Simulation summary

Formula  Symmetry  Case  lab value  Theory  Remark  Result
RuNi3GeSi3  R3  -  -  DFT (r2SCAN)  -  density of states within about 0.2 eV of the Fermi energy 0.332 states/eV per atom
HgInPSe  R3m  -  -  SOGGA  -  mean atomic volume 26.6 Å³ per atom
weberite-type La3NbO7  Pnma  +2.4% biaxial strain parallel to (100)  unstrained La3NbO7 (Pnma): volume 14.94 Å³/atom (diffraction)  PET-OMat-S (machine-learned potential)  -  mean atomic volume 16.0 Å³ per atom
MnGeSe4  P2/m  ferromagnetic (001) sheets with alternating magnetization  -  r2SCAN+rVV10  -  magnetic moment per atom 0.00 μB per atom
CrV2S4  P-1  -  -  BEEF-vdW  -  magnetic moment per atom 0.00 μB per atom
Ti5Hf  Amm2  fixed Ti5Ta cell  -  DFT (PBEsol)  -  density of states within about 0.2 eV of the Fermi energy 1.161 states/eV per atom
PtTi2Se2Te4  P-6m2  -  -  mBEEF  -  density of states within about 0.2 eV of the Fermi energy 0.548 states/eV per atom
C16H4Br4N4  P-1  -  -  MVS  doubtful  harmonic average of the effective mass of holes over crystal directions 1.151 mₑ
CsVCl3  P63/mmc  -  -  r2SCAN+rVV10  doubtful: it includes the strain energy of another functional's geometry  ΔE_f -1.99 eV per atom
CaYCo  Cmcm  ferromagnetic (001) sheets with alternating magnetization  -  DFT (r2SCAN)  -  mean atomic volume 27.9 Å³ per atom
FeAl2B2  P4/mbm  -  -  DFT (PBEsol)  -  bulk modulus 207 GPa
Cd2Hg2Zn4SeS7  Pm  +4.5% shear strain between [010] and [001]  -  TM  -  computed E_g^dir 0.811 eV
Y2SeO6  I-42m  -3% biaxial strain in the (110) plane  -  DFT (PBEsol)  -  mean atomic volume 12.8 Å³ per atom
ScAsS  P4/nmm  -  -  optPBE-vdW  -  mean atomic volume 18.6 Å³ per atom
SrAl2O4  P21  -0.5% biaxial strain parallel to (100)  unstrained SrAl2O4 (P21): volume 13.71 Å³/atom (diffraction)  rigid-ion Morse (force field)  -  mean atomic volume 13.2 Å³ per atom
Zr2V2S7Se  Cm  -  -  MACE-MPA-0 (machine-learned potential)  -  mean atomic volume 21.3 Å³ per atom
CuGeSiP3  Cm  -0.75% biaxial strain parallel to (100)  -  DFT (r2SCAN)  -  mean atomic volume 18.3 Å³ per atom
half-Heusler TbPtSb  -  -  -  DFT (PBEsol)  -  magnetic moment per atom 1.99 μB per atom
Zr5Tl  Cmmm  -  -  DFT (PBEsol)  -  ΔE_f -0.10 eV per atom
C16H30Si2  P-1  at a pressure of 2 GPa  C16H30Si2 (P-1): a = 6.363, b = 8.963, c = 9.157 Å (single crystal, 178 K, single-crystal X-ray diffraction, on the paper's own axes)  r2SCAN+D3(BJ)  doubtful: two programs disagree under rVV10  b 8.364 Å; relative volume change -13.59 %
MgGeTe2  P4/mmm  -  -  PET-OMAD-S (machine-learned potential)  -  mean atomic volume 25.5 Å³ per atom
SrTa2O6  P-31m  +1.2% biaxial strain parallel to (10-10)  -  DFT (PBEsol)  -  energy difference ΔE with respect to the unstrained lattice 1.707 meV/atom; average in-plane normal stress (+ tensile, − compressive) 1.821 GPa
C6H8N8S8  C2/m  at a pressure of 3 GPa  -  TASK  -  density of states within about 0.4 eV of the Fermi energy 0.118 states/eV per atom
Sr2Ca2Sb2S  I4/mmm  -  -  GLLB-SC  -  CBM effective mass 0.32 mₑ
BaSr3O8  Fmmm  -  -  mBJ  -  computed bandgap 4.50 eV
MgVO3  Cmcm  -3% biaxial (010) strain at constant perpendicular cell length  -  hybrid DFT (HSE06)  -  strong-absorption onset (α = 10 μm⁻¹) 4.331 eV; R(589 nm) 8.146 %; n at 589 nm 1.799; extinction coefficient at 589 nm 0.000; n at 193 nm 2.101; extinction coefficient at 193 nm 0.003
TlSbSe2  R-3m  -  -  DFT (PBEsol)  -  ΔE_f -0.34 eV per atom
TiO2  P6222  P6222 before optimization  -  AM05  -  structural energy difference relative to the P63/mmc form 15.24 meV/atom
Pt4Au2Se3S3  P3m1  -  -  MACE-MPA-0 (machine-learned potential)  -  stiffness matrix element C44 2.11 GPa; Poisson's ratio ν_H in the Hill approximation 0.427
AuGaS2  I-42d  -  -  SCAN  -  ΔE_f -0.44 eV per atom
V2C  I4/mcm  fixed V2B cell  -  MS-PBEl  -  density of states within about 0.2 eV of the Fermi energy 0.510 states/eV per atom
InAl3P2As2  R3m  -  -  DFT (r2SCAN)  -  ΔE_f -0.59 eV per atom